Calculated properties

Within DFT-PBEsol, ThP₂ (Pnma) is found to have a cell parameter a of 7.098 Å, a b-axis length of 3.807 Å, a c-axis lattice parameter of 9.352 Å, a crystal density of 7.727 g/cm^3, a mean nearest-neighbor separation of 2.731 Å and an average nearest-neighbor distance around Th (CN = 9) of 2.959 Å.
Within DFT (LDA), a Hf-on-Ti substitution in TiReFeCo (P4mm) (25% Hf doping) is found to have a cell parameter a of 3.004 Å, a c-axis lattice parameter of 5.539 Å, an avg. dopant–NN distance (14 neighbors) of 2.795 Å and a ΔV/V (per-atom volumes) of 2.071 %.
Within DFT (r2SCAN), a P-on-O substitution in hematite (Fe₂O₃) (16.7% P doping) is found to have a cell parameter a of 5.062 Å, a c-axis lattice parameter of 14.15 Å, an avg. dopant–NN distance (4 neighbors) of 2.192 Å and a ΔV/V (per-atom volumes) of -1.020 %.
WMoN₂ (P3̄m1) was studied in DFT-PBEsol, where its cell parameter a equals 2.826 Å, its c-axis lattice parameter equals 5.699 Å, its crystal density equals 12.96 g/cm^3, its mean nearest-neighbor separation equals 2.164 Å and its smallest interatomic separation equals 2.161 Å.
An Au-on-Cd substitution in Li₂CdPb (Fm3̄m) (on 1 of 8 sublattice sites) was studied in DFT-PBEsol, where its cell parameter a equals 6.695 Å, its avg. dopant–NN distance (8 neighbors) equals 2.795 Å and its ΔV/V (per-atom volumes) equals -1.298 %.
When MnNbO4 (rutile, P42/mnm) is measured, the density is 5.02 g/cm³ (293 K, pycnometry). Within DFT-PBE, MnNbO₄ (I4̄m2) is found to have a cell parameter a of 3.928 Å, a c-axis lattice parameter of 9.621 Å, a crystal density of 4.738 g/cm^3, a mean nearest-neighbor separation of 2.000 Å and a smallest interatomic separation of 1.998 Å.
Within DFT-PBEsol, Ni₂AlAs (Pmc2₁) is found to have a cell parameter a of 3.563 Å, a b-axis length of 5.569 Å, a c-axis lattice parameter of 5.251 Å, a crystal density of 6.990 g/cm^3, a mean nearest-neighbor separation of 2.337 Å and a smallest interatomic separation of 2.296 Å.
Within DFT-PBE, a C-on-P substitution in wurtzite GaP (P6₃mc) (on 1 of 18 sublattice sites) is found to have a cell parameter a of 3.845 Å, a c-axis lattice parameter of 6.335 Å, an avg. dopant–NN distance (4 neighbors) of 2.044 Å and a ΔV/V (per-atom volumes) of -2.777 %.
Fe₂Ni (P3̄m1) was studied in DFT-PBEsol, where its cell parameter a equals 3.962 Å, its c-axis lattice parameter equals 2.417 Å, its crystal density equals 8.610 g/cm^3, its mean nearest-neighbor separation equals 2.407 Å and its smallest interatomic separation equals 2.401 Å.
InGa₃Se₃S (P3m1) was studied in PBE+D3(BJ), where its cell parameter a equals 3.787 Å and its c-axis lattice parameter equals 15.91 Å.
CdZnTe2 (P3m1) was studied in DFT-PBE, where its cell parameter a equals 4.496 Å and its c-axis lattice parameter equals 7.435 Å.
Sn substituting for Sc in h-ScN (P63/mmc) (1 in 16) was studied in DFT-PBEsol, where its cell parameter a equals 3.692 Å, its c-axis lattice parameter equals 4.464 Å, its avg. dopant–NN distance (5 neighbors) equals 2.174 Å and its ΔV/V (per-atom volumes) equals 0.300 %.
Within DFT-PBE, RbCuHfN₂ (P4̄m2) is found to have a cell parameter a of 3.788 Å, a c-axis lattice parameter of 6.608 Å, a crystal density of 6.228 g/cm^3, a mean nearest-neighbor separation of 2.306 Å and an average nearest-neighbor distance around Rb (CN = 6) of 3.098 Å.
Within DFT-PBE, IrPtAl₂ (P4/mmm) is found to have a cell parameter a of 2.898 Å and a c-axis lattice parameter of 6.805 Å.
In experiments on Sn4As3 (R-3m), a = 4.09, c = 36.06 Å (laitakarite type). Sn₄As₃ (R3̄m) was studied in DFT-PBE, where its cell parameter a equals 4.149 Å, its c-axis lattice parameter equals 36.81 Å, its crystal density equals 6.352 g/cm^3, its mean nearest-neighbor separation equals 2.833 Å and its smallest interatomic separation equals 2.787 Å.
Within DFT-PBE, Re₂MoO₉ (Cmmm) is found to have a cell parameter a of 7.396 Å, a b-axis length of 12.88 Å and a c-axis lattice parameter of 3.800 Å.
Experimentally, Ag2Se (P212121) has a density of 8.19 g/cm³. Ag2Se (Fm-3m) was studied in DFT (r2SCAN), where its cell parameter a equals 6.391 Å, its crystal density equals 7.498 g/cm^3, its mean nearest-neighbor separation equals 2.768 Å and its average nearest-neighbor distance around Ag (CN = 4) equals 2.768 Å.
A Sb-on-Sn substitution (site 1 of 3) in Au₂CuSn₃ (P3̄m1) (5.56% Sb doping) was studied in DFT-PBE, where its cell parameter a equals 4.343 Å, its c-axis lattice parameter equals 16.38 Å, its avg. dopant–NN distance (6 neighbors) equals 2.839 Å and its ΔV/V (per-atom volumes) equals 0.103 %.
IrCoCuAl₃ (P4mm) was studied in DFT (r2SCAN), where its cell parameter a equals 2.922 Å and its c-axis lattice parameter equals 8.855 Å.
Within DFT (LDA), Sc₂AlN₃ (Cmcm) is found to have a cell parameter a of 4.365 Å, a b-axis length of 12.76 Å, a c-axis lattice parameter of 4.342 Å, a crystal density of 4.363 g/cm^3, a mean nearest-neighbor separation of 2.074 Å and a smallest interatomic separation of 2.002 Å.
Within DFT-PBEsol, TiWN (P3m1) is found to have a cell parameter a of 2.980 Å, a c-axis lattice parameter of 4.658 Å, a crystal density of 11.39 g/cm^3, a mean nearest-neighbor separation of 2.075 Å and a smallest interatomic separation of 2.057 Å.
Al₄As₃Sb (Cm) (at a (101̄0) biaxial strain of +1.2%, indices referred to the ordered structure's axes) was studied in DFT-PBEsol, where its cell parameter a equals 7.052 Å, its b-axis length equals 4.149 Å and its c-axis lattice parameter equals 13.78 Å.
Within DFT-PBE, Ti substituting for Sc in ScTaB4 (Pmmm) (1 in 4) is found to have a cell parameter a of 3.091 Å, a b-axis length of 3.365 Å, a c-axis lattice parameter of 5.365 Å, an avg. dopant–NN distance (12 neighbors) of 2.441 Å and a ΔV/V (per-atom volumes) of -1.502 %.
As measured, FeTi (Pm-3m) has a = 2.978 Å (295 K, powder X-ray diffraction). Within DFT-PBEsol, FeTi (Pm3̄m) is found to have a cell parameter a of 2.912 Å.